[PBEsol] Ag2InAu [P4/mmm]: volume per atom = 17.8 A^3/atom
[EAM (force field)] TiMo3 [Pm-3n]: volume per atom = 16.4 A^3/atom
[PBE+D3(BJ)] perovskite potassium zinc fluoride: volume per atom = 13.8 A^3/atom [lab value: volume 13.29 Å³/atom (diffraction)]
[PBEsol] ordered Hf0.75Ti0.25H2 [I4/mmm]: volume per atom = 8.1 A^3/atom
[PBEsol] RuIr [P-6m2]: volume per atom = 13.7 A^3/atom
[PBE+SOC] fcc silver: volume per atom = 17.7 A^3/atom [lab value: volume 16.87 Å³/atom (diffraction)]
[revPBE] divanadium carbide [P-3m1]: volume per atom = 11.0 A^3/atom [lab value: V2C (Pbcn): volume 10.99 Å³/atom (diffraction)]
[PET-MAD-S 1.6 (machine-learned potential)] InAlPAs [P3m1], +1.2% biaxial strain in the (0001) plane: volume per atom = 24.8 A^3/atom
[r2SCAN] PtCuAg [F-43m]: volume per atom = 16.5 A^3/atom
[r2SCAN] hexagonal diamond silicon [P63/mmc], +2% isotropic strain within the (0001) plane: volume per atom = 20.8 A^3/atom [lab value: unstrained Si (Fd-3m): volume 20.02 Å³/atom (300 K, diffraction)]
[PBE] Cr3Si-type OsNb3: volume per atom = 17.3 A^3/atom [lab value: volume 16.93 Å³/atom (diffraction)]
[WC] B2 AuMg: volume per atom = 17.5 A^3/atom [lab value: volume 17.48 Å³/atom (diffraction)]
[PBE] zinc-blende AlP [F-43m]: volume per atom = 20.9 A^3/atom
[PBEsol] OsO2 [P42/mnm]: volume per atom = 10.5 A^3/atom [lab value: volume 10.75 Å³/atom (diffraction)]
[PBEsol] ScPd2Ga [Fm-3m]: volume per atom = 15.6 A^3/atom [lab value: volume 15.97 Å³/atom (diffraction)]
[PET-OMAD-S (machine-learned potential)] ordered Cs0.25Rb0.75H [Pm-3m]: volume per atom = 27.5 A^3/atom
[PBEsol] Ca3PCl3 perovskite, +1.5% isotropic strain within the (001) plane: volume per atom = 26.1 A^3/atom [lab value: unstrained Ca3PCl3 (Pm-3m): volume 26.22 Å³/atom (diffraction)]
[PBEsol] tetragonal lanthanum dicarbide [I4/mmm], +1.2% isotropic strain within the (001) plane: volume per atom = 16.8 A^3/atom [lab value: unstrained LaC2 (I4/mmm): volume 16.95 Å³/atom (diffraction)]
[PBEsol] calcium carbide-I [I4/mmm]: volume per atom = 15.4 A^3/atom [lab value: CaC2 (P-1): volume 16.32 Å³/atom (diffraction)]
[PBE+SOC] cubic zinc selenide: volume per atom = 24.3 A^3/atom [lab value: volume 22.55 Å³/atom (diffraction)]
[PBEsol] SnPb3Te4 [Pm-3m]: volume per atom = 32.7 A^3/atom
[LAK] W2TaTi [P4/mmm]: volume per atom = 17.1 A^3/atom
[r2SCAN] PtYAs [F-43m]: volume per atom = 21.7 A^3/atom
[LDA] Sr4Te3O [Pm-3m]: volume per atom = 31.3 A^3/atom